{"compound": "Pb7Se3Te4", "space_group": "R-3m", "method": "SCAN", "V/N [Å^3/atom]": 32.0}
{"compound": "BaCu2O2", "space_group": "I4_1/amd", "system": "uniaxially strained by +1% along [001]", "method": "GGA-PBEsol", "V/N [Å^3/atom]": 16.1, "experiment": "unstrained BaCu2O2 (I41/amd): volume 16.48 Å³/atom (diffraction)"}
{"compound": "rutile molybdenum dioxide", "system": "under biaxial strain of -1.5% in the (110) plane", "method": "r²SCAN", "V/N [Å^3/atom]": 11.2, "experiment": "unstrained MoO2 (P42/mnm): volume 11.02 Å³/atom (diffraction)"}
{"compound": "Al5Cu4In3Ru2", "space_group": "C2", "method": "GGA-PBEsol", "V/N [Å^3/atom]": 16.0}
{"compound": "AlNaTe2", "space_group": "I-42d", "method": "r²SCAN", "V/N [Å^3/atom]": 33.8}
{"compound": "titanium dioxide (TiO2)", "space_group": "P6_222", "system": "P6222 before optimization", "method": "LDA", "V/N [Å^3/atom]": 19.1, "experiment": "TiO2 (P42/mnm): volume 10.41 Å³/atom (diffraction)"}
{"compound": "BiLi3Te4", "space_group": "I4/mmm", "method": "GGA-PBEsol", "V/N [Å^3/atom]": 26.2}
{"compound": "CdCl6CsSc", "space_group": "P312", "method": "GGA-PBEsol", "V/N [Å^3/atom]": 32.5}
{"compound": "ZrTiCo2", "space_group": "Fm-3m", "system": "-1.6% biaxial strain in the (111) plane", "method": "PET-OMat-S (machine-learned potential)", "V/N [Å^3/atom]": 14.6}
{"compound": "GeP4Pd2Si5", "space_group": "P1", "method": "GGA-PBEsol", "V/N [Å^3/atom]": 17.1}
{"compound": "BGa4P5", "space_group": "R3m", "method": "r²SCAN", "V/N [Å^3/atom]": 18.5}
{"compound": "SrAuZn2Ga", "space_group": "I4mm", "method": "GGA-PBEsol", "V/N [Å^3/atom]": 20.3}
{"compound": "Y3ScO6", "space_group": "R-3", "system": "+1.5% uniaxial strain along [0001]", "method": "GGA-PBEsol", "V/N [Å^3/atom]": 13.9}
{"compound": "Ag2AsPd5", "space_group": "I4/mmm", "method": "r²SCAN", "V/N [Å^3/atom]": 15.7}
{"compound": "CdMg2Te4Zn", "space_group": "Cm", "system": "uniaxially strained by -1% along [001]", "method": "HSE06", "V/N [Å^3/atom]": 32.8}
{"compound": "Pt2Pb3", "space_group": "P-3m1", "method": "HSE12s", "V/N [Å^3/atom]": 24.1}
{"compound": "Ca2PtSn", "space_group": "Cmc21", "method": "MACE-MPA-0 (machine-learned potential)", "V/N [Å^3/atom]": 25.2}
{"compound": "Ir6Pt", "space_group": "C2/m", "method": "r²SCAN", "V/N [Å^3/atom]": 14.4}
{"compound": "C4H10Cl2N6O4Zn", "space_group": "P2_1/c", "system": "under 8 GPa", "method": "BEEF-vdW", "V/N [Å^3/atom]": 8.7, "experiment": "C4H10Cl2N6O4Zn (P21/c) at ambient pressure: volume 10.23 Å³/atom (diffraction)"}
{"compound": "O6V2Zr", "space_group": "Cm", "system": "all spins aligned parallel", "method": "r²SCAN", "V/N [Å^3/atom]": 11.3}
{"compound": "ilmenite-type magnesium metagermanate", "system": "uniaxially strained by -0.5% along [1-100]", "method": "optPBE-vdW", "V/N [Å^3/atom]": 10.0, "experiment": "unstrained MgGeO3 (R-3): volume 9.67 Å³/atom (diffraction)"}
{"compound": "ZnTl3AsSe4", "space_group": "P1", "system": "+1% biaxial strain in the (001) plane", "method": "r²SCAN", "V/N [Å^3/atom]": 29.6}
{"compound": "CrB-type manganese monoboride", "system": "under biaxial strain of +2% in the (001) plane", "method": "GGA-PBEsol", "V/N [Å^3/atom]": 8.3, "experiment": "unstrained MnB (Pnma): volume 8.59 Å³/atom (300 K, diffraction)"}
{"compound": "CoOPSi", "space_group": "Pmc2_1", "method": "GGA-PBEsol", "V/N [Å^3/atom]": 14.3}
{"compound": "CdPb2S4Sn", "space_group": "P4mm", "method": "r²SCAN", "V/N [Å^3/atom]": 24.8}
{"compound": "Te4Zr5", "space_group": "I4/m", "system": "uniaxially strained by +3% along [100]", "method": "CHGNet 0.3.0 (machine-learned potential)", "V/N [Å^3/atom]": 26.0, "experiment": "unstrained Te4Zr5 (I4/m): volume 24.74 Å³/atom (293 K, diffraction)"}
{"compound": "C4HfSi2W", "space_group": "P3m1", "system": "ordered, space group P3m1, 40% unlike pairs", "method": "r²SCAN", "V/N [Å^3/atom]": 12.4}
{"compound": "Al7As3Bi2P2", "space_group": "R3m", "system": "under biaxial strain of -0.8% in the (0001) plane", "method": "SevenNet-0 (machine-learned potential)", "V/N [Å^3/atom]": 24.7}
{"compound": "Cd2Pb2SSe3", "space_group": "Cm", "system": "under 3 GPa", "method": "HSE06", "V/N [Å^3/atom]": 24.2}
{"compound": "Co9Ga2Zn", "space_group": "P4/mmm", "system": "under 4 GPa", "method": "PET-OMat-S (machine-learned potential)", "V/N [Å^3/atom]": 11.3}
{"compound": "BaBiFSe2", "space_group": "P4/nmm", "system": "uniaxially strained by +1.5% along [110]", "method": "GGA-PBEsol", "V/N [Å^3/atom]": 26.7}
{"compound": "NpCl3", "space_group": "P63/m", "system": "+1% uniaxial strain along [0001]", "method": "GGA-PBEsol", "V/N [Å^3/atom]": 24.1, "experiment": "unstrained NpCl3 (P63/m): volume 25.36 Å³/atom (diffraction)"}